formula; symmetry; case; functional; remark; VBM depth below vacuum [eV]; lab value
monoclinic InNbO4; No. 13; (001)-oriented surface, 7.7 Å film; r²SCAN; -; 6.9; -
trigonal WSSe; No. 164; two-dimensional (2D) nanosheet, 5 layers; vdW-DF-cx; doubtful; 4.6; -
orthorhombic PbCl2; -; (100)-oriented surface, 15.1 Å film; optB86b-vdW; -; 5.8; -
ordered WTe0.25S1.75; -; two-dimensional (2D) nanosheet; HSE06; doubtful: the step to a band edge, which was taken from another method's bands, may not hold here; 5.9; -
SnPt3S2Se6; -; two-dimensional (2D) nanosheet; LDA; doubtful; 5.9; -
trigonal MgBe2As2; No. 164; (11-20)-oriented surface, 7.5 Å film; LAK; -; 5.0; -
monoclinic W2CrMoO12; No. 8; two-dimensional (2D) nanosheet, 1 layer; rVV10; doubtful; 8.1; -
monoclinic BiSbSeTe2; No. 12; two-dimensional (2D) nanosheet, 2 layers; PBE+D3(BJ); -; 4.9; -
orthorhombic InAl2P3; No. 36; (100)-oriented surface, 6.0 Å film; HSE06@PBE; -; 6.3; -
B4 ZnO; -; (10-10)-oriented surface, 5.6 Å film; PBEsol; -; 5.9; ionisation energy = 7.82 eV ((10-10) face)
rhombohedral Bi2Te2S; No. 160; two-dimensional (2D) nanosheet, 2 layers; HSE06@PBE; doubtful; 4.9; -
BiSbS3; C2/m; sheet, 2 layers; r²SCAN+D3(BJ); -; 5.9; -
B2 RbI; -; (110)-oriented surface, 15.4 Å film; PBEsol+D3; -; 4.8; RbI (Fm-3m): ionisation energy = 7.12 eV (photoelectric threshold)
CdMgTe2; P3m1; (11-20) surface, 6.9 Å film; r²SCAN; -; 5.9; -
trigonal In2AlAs2Sb; No. 156; (11-20)-oriented surface, 6.5 Å film; r²SCAN; -; 5.2; -
rhombohedral BN; -; two-dimensional (2D) nanosheet, 2 layers; rVV10; doubtful; 5.9; -
BaS; -; slab cut parallel to the (110) plane, about 11 Å thick, with Ca for the outermost Ba; HSE06@PBE; -; 5.2; -
GeSb2Se2Te2; R3m; sheet, 1 layer; PBEsol; doubtful; 5.2; -
rhombohedral Bi2Se3; R-3m; sheet, 1 layer; PBE+D3; -; 5.9; -
trigonal Te; P3121; (0001) surface, 11.9 Å film; MS2; -; 5.4; Te (P3121): ionisation energy = 4.9 eV (sum of gap and electron affinity)
ScGaAlN3; Imm2; (010) surface, 6.5 Å film; PBEsol; -; 4.5; -
rock-salt MgO; -; (001)-oriented surface, 12.7 Å film; r²SCAN; -; 5.5; MgO (Fm-3m): ionisation energy = 6.7 eV (MIES)
SrCdZnAs2; P3m1; (11-20) surface, 8.6 Å film; HSE06@PBE; -; 4.3; -
rhombohedral ordered Sc0.75In0.25N; No. 166; (11-20)-oriented surface, 8.0 Å film; PBE; -; 3.7; -
rock-salt SnTe; -; (110)-oriented surface, 9.0 Å film; PBE; -; 4.5; -
Mg3ZnCd2Te6; Cm; (010) surface, 6.8 Å film; PBEsol; -; 5.4; -
Sn2GeSi; P3m1; (11-20) surface, 4.2 Å film, hydrogen-capped; PBEsol; -; 5.3; -
tetradymite-type Bi2SeTe2; R-3m; sheet, 2 layers; PBE+D3(BJ); -; 5.1; -
LiBiCl2Br2; Cmmm; sheet, 1 layer; PBE+D3(BJ); -; 6.7; -
tetragonal MgGeP2; No. 122; (110)-oriented surface, 6.2 Å film; HSE06@PBE; -; 5.8; -
trigonal YAlN2; No. 156; (11-20)-oriented surface, 5.2 Å film; PBE; -; 3.6; -
MgCd3O4; Cm; (010) surface, 8.9 Å film; r²SCAN; -; 6.0; -